DFT results

Crystal	Symmetry	Theory	Remark	Result	expt.
In₂BaP₂	R3̄m	r2SCAN+rVV10	-	calculated smallest valence-to-conduction band separation at the same k-point 0.47 eV	-
Dy3CoAlS7	P63	DFT-HSE06	4f levels left out	calculated smallest valence-to-conduction band separation at the same k-point 1.85 eV	-
Cu3Mn2O8	P-1	r2SCAN+U	-	calculated smallest valence-to-conduction band separation at the same k-point 0.79 eV	-
PtSe₂O₆	Pa3̄	DFT-HSE06	-	calculated smallest valence-to-conduction band separation at the same k-point 2.73 eV; calculated fundamental gap including spin–orbit effects 2.81 eV; calculated SOC-corrected minimum direct gap 2.81 eV	-
Fe₂KRb₃O₈	P3̄m1	DFT-HSE06	-	calculated smallest valence-to-conduction band separation at the same k-point 3.59 eV	-
IrPtNaO₄	Imma	DFT-HSE06	-	calculated smallest valence-to-conduction band separation at the same k-point 1.94 eV; calculated fundamental gap including spin–orbit effects 1.78 eV; calculated SOC-corrected minimum direct gap 1.78 eV	-
LiNaTeS₃	P2₁/m	DFT-HSE06	-	calculated smallest valence-to-conduction band separation at the same k-point 1.80 eV; calculated fundamental gap including spin–orbit effects 1.37 eV; calculated SOC-corrected minimum direct gap 1.73 eV	-
C₁₀H₁₁NO₈Zn	P2₁	DFT-HSE06	-	calculated smallest valence-to-conduction band separation at the same k-point 3.68 eV; calculated fundamental gap including spin–orbit effects 3.68 eV	-
bunsenite (nickel oxide)	-	GW (G0W0 from r2SCAN)	-	calculated smallest valence-to-conduction band separation at the same k-point 4.00 eV; calculated fundamental gap including spin–orbit effects 3.65 eV; quasiparticle renormalization factor Z at the VBM 0.65; renormalisation factor Z at the conduction-band minimum 0.79	band gap 4.0 eV (NaCl type, approximate experimental value); NiO (R-3m): band gap 4.0 eV (powder, O K-edge x-ray emission and absorption)
PdNiTlF₅	Imma	DFT-HSE06	-	calculated smallest valence-to-conduction band separation at the same k-point 2.43 eV; calculated fundamental gap including spin–orbit effects 2.42 eV	-
Zn2(SeO4)(TeO3)	P21	DFT-HSE06	-	calculated smallest valence-to-conduction band separation at the same k-point 5.40 eV; calculated fundamental gap including spin–orbit effects 5.26 eV; calculated SOC-corrected minimum direct gap 5.38 eV	-
Co₂₅Ba₆S₂₇	P1̄	DFT-r2SCAN	-	calculated smallest valence-to-conduction band separation at the same k-point 0.16 eV	-